Ti2TaP2 (P4/mbm) by r2SCAN → titanium electric field gradient (V_zz) 2.48 ×10²¹ V/m², η_Q(Ti) 0.12, Ti quadrupolar coupling magnitude 14.8 MHz, frequency of the uppermost Ti NQR line 3.17 MHz, tantalum electric field gradient (V_zz) -6.80 ×10²¹ V/m², η_Q(Ta) 0.00
KTcCl₅ (P-1) by HSE06 → theoretical bandgap 2.31 eV
SbAsP₂ (R3m) by r2SCAN+rVV10 → n(Sb 5s) per atom summed over filled states 1.8, occupied Sb 5s band centre relative to E_F -9.55 eV, n(Sb 5p) per atom summed over filled states 3.0, occupied Sb 5p band centre relative to E_F -4.20 eV, n(As 4s) per atom summed over filled states 1.8, occupied As 4s band centre relative to E_F -11.30 eV
Lu₂Mo₂C₃ (C2/m) by r2SCAN → formation energy from the elements -0.45 eV per atom
Ce₃Cd₂As₆ (P-1) by r2SCAN → average atomic basin volume of cerium from Bader analysis 21.0 Å³, average atomic basin volume of cadmium from Bader analysis 21.3 Å³, average atomic basin volume of arsenic from Bader analysis 26.8 Å³
CsAu₃Ga₂ (Pnma) by r2SCAN → V/N 22.9 Å3/atom; vs experiment: volume = 22.58 Å³/atom (293 K, diffraction)
La2Ni3ZnSi4 (P-4m2) by r2SCAN → V/N 16.5 Å3/atom
Ba₂Sr₆IrPt (Fm-3m) by r2SCAN → L* (CIELAB colour) 76, a* value -9, b* value 3, CIELAB chroma C* 9